Calculated properties

crystal, symmetry, system, theory, remark, calculated bandgap energy [eV], experiment
TiSnPtS6 (titanium tin platinum sulfide), R3, biaxially strained by -1.2% in the (0001) plane, HSEsol+SOC, -, 1.53, -
CrTiSi3C5, P3m1, -, N12, -, 0.00, -
Nb4B2SnTe, P-6m2, -, rev-vdW-DF2, -, 0.00, -
ordered Hf0.5Zr0.5S1.5Se0.5, Pm, uniaxial [001] strain of -2%, HSE06+D3, -, 1.40, -
AgInSTe, I212121, -, GW (G0W0@HSE06), -, 1.33, -
LuAuSi (lutetium gold silicide), P63mc, -, HSE06, -, 0.00, -
CdCu4S4Se, R3m, -, vdW-DF3-opt2, -, 0.00, -
AuBiO2 (gold bismuth oxide), C2/m, -, DD-RSH-CAM+SOC, -, 2.13, -
Sr2CdO3 (strontium cadmium oxide), I4/mmm, at p = 4 GPa, B3PW91, -, 3.31, -
Ti6GaN (titanium gallium nitride), R-3, -, WC, -, 0.00, -
Mo4Rh3Pt, Fmm2, -, HSE06, -, 0.00, -
Ga2Sb4N3As3, Pmm2, -, optB88-vdW, -, 0.00, -
Sc6SiGe2Se3, C2/m, -, r²SCAN, -, 0.00, -
tungsten trioxide (WO3), Pbcm, -, LDA, -, 1.34, WO3 (P21/c): band gap = 2.6 eV (n-type)
MgGeZn3O5, Imm2, -, HISS, -, 1.40, -
ordered CoAlSn0.5Si0.5, Imma, -, HSE06, -, 0.00, -
Ni-Au-Cd compound Ni2AuCd, P4/mmm, uniaxial [100] strain of -1%, HSE06, -, 0.00, -
Mg-Au-Cu-Ga compound MgAuCuGa, F-43m, -, HSE12s, -, 0.00, -
SrCdH2O2F2, Pm, -, LC-ωPBE, -, 10.53, -
GaAl2N3 (gallium aluminum nitride), Immm, -, PBEsol, -, 2.63, "GaAl2N3 (alloy, P63mc): band gap = 4.87 eV (film, optical transmittance and reflectance)"
ordered MgSn0.5Si0.5N2, I-42m, uniaxial [100] strain of -3%, r2SCAN+D3(BJ), -, 1.92, -
MgCr2O5 (magnesium chromium oxide), Cmcm, -, HISS, -, 0.00, -
In3Ga3PAs5, Pmm2, -, HISS+SOC, -, 1.14, -
tungsten diarsenide (WAs2), P6422, -, HISS, -, 0.00, -
Sr4N2ClI, R-3m, -, HSE06, -, 2.88, -
Ru3ZnSi2, P4/mmm, -, HSE06, -, 0.00, -
GaAl2P2As, P3m1, -, LDA (VWN), -, 1.30, -
RbAgTe (rubidium silver telluride), P-6m2, lattice parameters set to CsAgTe values, PBEsol, -, 0.22, -
BaZnOTe, P63mc, -, DD-RSH-CAM, -, 3.39, -
ordered PbS0.2Se0.6Te0.2, I4mm, uniaxial [001] strain of -1.5%, PBEsol, doubtful: the gap is so narrow that the bands may be crossed or inverted, 0.13, -
Ag2HgSnS2TeSe, Cm, -, HSE06, -, 0.51, -
Sc2SnP, Cmcm, -, PBEsol, -, 0.00, -